monoclinic In2NiAgAu2 (space group C2), (010) plane strained biaxially by +3% by PBEsol (remark: without LO-TO splitting) => highest optical phonon frequency at Γ 212 cm⁻¹
trigonal Hf3C2F (space group P-3m1), in the unit cell of Hf3C2N by HSE06 (remark: without LO-TO splitting) => highest optical phonon frequency at Γ 698 cm⁻¹
tetragonal Ru3WTi4 (space group I4/mmm) by SevenNet-l3i5 (machine-learned potential) (remark: without LO-TO splitting) => highest optical phonon frequency at Γ 314 cm⁻¹
SrB2SiS6 (space group P1) by PBEsol (remark: without LO-TO splitting) => highest optical phonon frequency at Γ 711 cm⁻¹
Cd2Zn4SeS5 (space group P1), +1% uniaxial strain along [001] by PBEsol (remark: without LO-TO splitting) => highest optical phonon frequency at Γ 322 cm⁻¹
SC16 GaAs (space group Pa-3), biaxially strained by +2.25% in the (111) plane, cell otherwise fixed by bond-order (force field) (remark: without LO-TO splitting) => highest optical phonon frequency at Γ 292 cm⁻¹ [expt.: unstrained GaAs (F-43m): highest zone-centre phonon = 269 cm⁻¹ (far-infrared ellipsometry)]
cubic IrVSb (space group F-43m), 2.5 GPa by HSE06 (remark: doubtful: the cells may be in different spin or electronic states, so their differences needn't come from the stated change; without LO-TO splitting) => highest optical phonon frequency at Γ 208 cm⁻¹
tetragonal HfSi3C4 (space group P-4m2), in the unit cell of TiSi3C4 by r2SCAN (remark: without LO-TO splitting) => highest optical phonon frequency at Γ 914 cm⁻¹
Al4PAs2Sb (space group P-4m2) by PBEsol (remark: without LO-TO splitting) => highest optical phonon frequency at Γ 407 cm⁻¹
tetragonal ordered CdSe0.125Te0.875 (space group P-42m) by PBEsol (remark: without LO-TO splitting) => highest optical phonon frequency at Γ 172 cm⁻¹
Ca3Al2O6 (space group I4/mmm), at 6 GPa by PBEsol (remark: without LO-TO splitting) => highest optical phonon frequency at Γ 783 cm⁻¹
cubic IrVGe (space group F-43m) by HSE06 (remark: without LO-TO splitting) => highest optical phonon frequency at Γ 242 cm⁻¹
rhombohedral Y4Ca2SO7 (space group R3m), in the unit cell of Ca2In4SO7 by r2SCAN (remark: without LO-TO splitting) => highest optical phonon frequency at Γ 600 cm⁻¹
hexagonal SrLiP (space group P-6m2), (11-20) plane strained biaxially by -2.4% by PBEsol (remark: without LO-TO splitting) => highest optical phonon frequency at Γ 463 cm⁻¹
rhombohedral alite (Ca3SiO5), under uniaxial strain of +0.5% in the [0001] direction by PBEsol (remark: without LO-TO splitting) => highest optical phonon frequency at Γ 941 cm⁻¹
rhombohedral LaLuO2 (space group R-3m) by SevenNet-l3i5 (machine-learned potential) (remark: without LO-TO splitting) => highest optical phonon frequency at Γ 498 cm⁻¹
tetragonal AuNi2Si (space group P4/mmm) by HSE06 (remark: without LO-TO splitting) => highest optical phonon frequency at Γ 270 cm⁻¹
cubic Al4YSr (space group F-43m) by LDA (remark: without LO-TO splitting) => highest optical phonon frequency at Γ 364 cm⁻¹
orthorhombic TeO2 (space group P212121) by PBEsol (remark: without LO-TO splitting) => highest optical phonon frequency at Γ 776 cm⁻¹ [expt.: TeO2 (P43212): highest zone-centre phonon = 786 cm⁻¹ (single crystal, 85 K, Raman scattering)]
rhombohedral Ba4As2HBr (space group R-3m), (0001) plane strained biaxially by -1.5% by PBEsol (remark: without LO-TO splitting) => highest optical phonon frequency at Γ 581 cm⁻¹
orthorhombic NbWC2 (space group Pmm2), in the unit cell of WMoC2 by HISS (remark: without LO-TO splitting) => highest optical phonon frequency at Γ 730 cm⁻¹
tetragonal AlNaMg2Te4 (space group I-42m) by r2SCAN (remark: without LO-TO splitting) => highest optical phonon frequency at Γ 309 cm⁻¹
tetragonal AgSr2LiO4 (space group P4/mmm), ε = +3% along [001], all other strain components zero by r2SCAN (remark: without LO-TO splitting) => highest optical phonon frequency at Γ 584 cm⁻¹
monoclinic Pb2Ag2Se3 (space group C2/m) by PET-OMat-S (machine-learned potential) (remark: without LO-TO splitting) => highest optical phonon frequency at Γ 156 cm⁻¹
tetragonal W2ZrB2 (space group I4/mmm) by PBEsol (remark: without LO-TO splitting) => highest optical phonon frequency at Γ 751 cm⁻¹
tetragonal SnMgN2 (space group I-42d) by PBEsol (remark: without LO-TO splitting) => highest optical phonon frequency at Γ 636 cm⁻¹
hexagonal RuNbSi (space group P-6m2), (10-10) plane strained biaxially by +2% by r2SCAN (remark: without LO-TO splitting) => highest optical phonon frequency at Γ 371 cm⁻¹
rhombohedral ordered Mg0.4Cd0.2Zn0.4S (space group R3m) by PBEsol (remark: without LO-TO splitting) => highest optical phonon frequency at Γ 400 cm⁻¹
mazorite (Ba3P2O8), sheared by +4.5% between the [1-100] and [11-20] axes by PBEsol (remark: without LO-TO splitting) => highest optical phonon frequency at Γ 1022 cm⁻¹ [expt.: unstrained Ba3P2O8 (R-3m): highest zone-centre phonon = 1043 cm⁻¹ (powder, Raman)]
orthorhombic ordered In0.75Al0.25As0.75Sb0.25 (space group Pmm2), 1.5 GPa by CHGNet 0.3.0 (machine-learned potential) (remark: doubtful: it relaxed to a cell whose proportions differ from the given one's by over 8%; without LO-TO splitting) => highest optical phonon frequency at Γ 266 cm⁻¹
tetragonal Pd5MnP (space group P4/mmm), in the unit cell of MnNi5P by PET-OMat-S (machine-learned potential) (remark: without LO-TO splitting) => highest optical phonon frequency at Γ 536 cm⁻¹
orthorhombic Ag3Si (space group Pmm2) by PBEsol (remark: without LO-TO splitting) => highest optical phonon frequency at Γ 210 cm⁻¹